Simulation summary

CuAu-type PtNi, (110)-layered antiferromagnetic order; PBEsol; net magnetization 0.0 μB per atom; vs experiment: PtNi (disordered, Fm-3m): saturation moment per atom 0.25 μB (disordered, vibrating sample magnetometer)
BiAuSr [#194], (10-10) biaxial strain, ε = -0.5%; PBE; cell volume per atom 31 Å³/atom; vs experiment: unstrained BiAuSr (P63/mmc): volume 28.80 Å³/atom (diffraction)
ordered Ge0.5Si0.5O2 [#8]; PET-MAD-S 1.6 (machine-learned potential); cell volume per atom 18 Å³/atom
LuSiGeNbO8 [#119]; LDA (remark: doubtful); hole effective mass mh* harmonically averaged over directions 2.451 m0
SnSrO3 [#74]; r2SCAN; cell volume per atom 13 Å³/atom; vs experiment: SnSrO3 (Pnma): volume 13.07 Å³/atom (diffraction)
ordered ZnSe0.5Te0.5 [#160]; PBEsol+D3(BJ); calculated bandgap energy 0.5 eV; vs experiment: ZnSe0.5Te0.5 (alloy, F-43m): band gap 2.12 eV
Pt10In2CS [Pmmm], at 6 GPa; PBE; DOS within ~0.4 eV of EF 0.376 states/eV per atom
β-SiC; GW (G0W0@LDA); calculated bandgap energy 2.3 eV; vs experiment: band gap 2.36 eV (3C, 298 K)
GaAlPAs [Pmm2], -0.8% uniaxial strain along [010]; WC; average electron effective mass 0.31 m0
Pd7Li [#225]; RPBE; cell volume per atom 15 Å³/atom
MoPO5 [#85]; r2SCAN; net magnetization 0.1 μB per atom
ZrTi6N7 [C2/m]; PBEsol; lattice constant a 9.989 Å; lattice constant b 3.017 Å; length of lattice vector c 9.051 Å; density ρ 5.832 g/cc; mean nearest-neighbour distance 2.088 Å; angle β between the conventional lattice vectors a and c 95.78 degrees
ordered Ta0.5Nb0.5P [#1], Imm2 configuration; PBEsol; energy relative to the Pc ordering -0.530 meV atom⁻¹
Ni2CoFe3 [#12], -1% uniaxial deformation along [001]; PBE; maximum first-shell bond length around nickel 2.562 Å; avg. transverse strain εT 0.317 %
Bi2Te3 [#166], (0001) biaxial strain, ε = -1.6%; GFN1-xTB (tight binding); cell volume per atom 30 Å³/atom; vs experiment: unstrained Bi2Te3 (R-3m): volume 33.87 Å³/atom (diffraction)
MoCrB8 [#12], ε_biax = +3% in the (010) plane, all other strains zero; PBEsol; mean nearest-neighbour distance 1.879 Å; d_min(Mo–first shell) 2.226 Å; maximum first-shell bond length around molybdenum 2.337 Å
Al3AsSb2 [#156]; r2SCAN; cell volume per atom 27 Å³/atom
ordered K0.5Li0.5TaO3 [#146], (0001) biaxial strain, ε = +0.75%; PBEsol; lattice constant a 5.583 Å; length of lattice vector c 13.86 Å; density ρ 6.709 g/cc; mean nearest-neighbour distance 2.022 Å; d_min(O–first shell) 1.916 Å; maximum first-shell bond length around oxygen 2.103 Å
SnZrPb2O6 [#38]; PBE (remark: doubtful: it includes the strain energy of another functional's geometry); energy relative to the Pmm2 ordering -8.719 meV atom⁻¹
HfSi2N4 [#160], (11-20) biaxial strain, ε = -2%; GFN1-xTB (tight binding); hole effective mass mh* harmonically averaged over directions 1.754 m0; elastic strain energy 8.567 meV atom⁻¹; average in-plane normal stress (+ tensile, − compressive) -6.866 GPa
SrC2N2Se2 [#15], -2.4% uniaxial deformation along [001]; PBEsol; cell volume per atom 20 Å³/atom
wurtzite AlSb [P63mc], -2.25% uniaxial strain along [0001]; revPBE+D3(BJ); elastic strain energy 5.078 meV atom⁻¹; σ (uniaxial, tension positive) -2.555 GPa
Ca2OF2 [#65], external pressure of 1.5 GPa; LDA; average electron effective mass 0.62 m0
ordered Sn0.5Ge0.5O2 [#14], ε_biax = +1% in the (001) plane, all other strains zero; revPBE+D3; average electron effective mass 0.16 m0
Cu3AgO2 [#166]; HSE06+D3(BJ); calculated lowest direct band-gap energy E_dir 1.979 eV
SnO2 [C2]; HSE06@PBE; calculated lowest direct band-gap energy E_dir 4.078 eV; vs experiment: SnO2 (P42/mnm): band gap 3.6 eV (300 K, optical)
CuCo [#221]; vdW-DF-C09 (remark: doubtful: it includes the strain energy of another functional's geometry); total energy with respect to the P2/m structure 127.3 meV atom⁻¹
NbTaCN [#156], +2.4% uniaxial deformation along [0001]; r2SCAN; DOS within ~0.2 eV of EF 0.522 states/eV per atom; mean Fermi velocity ⟨vF⟩ 3.735 10⁵ m/s; elastic strain energy 15.00 meV atom⁻¹; σ (uniaxial, tension positive) 17.64 GPa
Al2Ga2N3P [#6]; PBEsol; cell volume per atom 13 Å³/atom
breithauptite (NiSb) [#194]; LDA; DOS within ~0.2 eV of EF 0.522 states/eV per atom; mean Fermi velocity ⟨vF⟩ 6.525 10⁵ m/s
Ba3Ti2SnO9 [Amm2], +1.6% uniaxial strain along [001]; PBE; elastic strain energy 1.569 meV atom⁻¹; σ (uniaxial, tension positive) 2.470 GPa
Cd2Ge2N3Cl3 [#146]; HSE06@PBE; calculated lowest direct band-gap energy E_dir 2.194 eV